First-principles data

* cubic cerium(IV) oxide, structure from r2SCAN relaxation: G₀W₀@r2SCAN calculated direct band gap 3.36 eV; vs experiment: smallest direct gap 3.27 eV (cubic fluorite, powder, UV-vis absorption)